crystal; symmetry; system; method; remark; result; experimental value
NpOI; P4/nmm; free-standing 2D crystal, 3-layer; sX-LDA; -; magnetic moment 1.33 Bohr magnetons per atom; -
wurtz-stannite MgCu2SiSe4; -; S_{Se} defect (site 1 of 3), sublattice concentration 1/16; SG4; -; substitution energy E_sub -0.36 eV; -
Nb2AlC MAX phase; P6_3/mmc; Ca_{Nb} defect, doped with 25% calcium; r²SCAN; -; "cell length a 3.175 Å; unit-cell edge length c 14.64 Å; ⟨dNN⟩ (dopant site, 3-fold coordination) 2.493 Å; relative change in mean atomic volume 9.846 %"; -
LaCoAl; Pbcm; -; HSE; -; theoretical VBM–CBM gap 0.00 eV; -
NiCu3; P4/mmm; neutral Ni_{Cu} defect (next to 12 Cu), 32-site supercell, μ_Ni at the Ni-rich limit; BEEF-vdW; doubtful: it includes the strain energy of another functional's geometry; defect formation enthalpy ΔHf 0.06 eV; -
Ti3Ru; Immm; (100)-oriented surface, 9.2 Å thick film; r²SCAN; -; electronic DOS in a window of about ±0.2 eV centered on the Fermi energy 1.253 states/eV per atom; -
Heusler TiCo2Al; Fm-3m; -; r²SCAN; -; "electronic DOS in a window of about ±0.4 eV centered on the Fermi energy 0.351 states/eV per atom; spin polarization near EF 83.88 %; largest single-site spin moment (m_max) 0.817 Bohr magnetons"; ordered moment = 0.35 μB (for Co)
PtSSe; P-3m1; In_{Pt} defect, sublattice concentration 1/8; LDA; doubtful: it includes the strain energy of another functional's geometry; substitution energy E_sub 0.00 eV; -
LiCN; Pnma; (110) surface, 10.1 Å film; TASK; -; theoretical lowest direct band-gap energy E_dir 6.755 eV; -
La2Rh3AuSb4; C222; Zr substituting for La, 1 in 6; r²SCAN; -; electronic DOS in a window of about ±0.4 eV centered on the Fermi energy 0.421 states/eV per atom; -
Ag4CuIn; P4/mmm; Pd substituting for Ag (13-fold site), 1 in 16; GGA-PBEsol; -; substitution energy E_sub -0.38 eV; -
Zr2PtPdGa2; P-6m2; -; optPBE-vdW; doubtful: it includes the strain energy of another functional's geometry; enthalpy of formation -0.80 eV/atom; -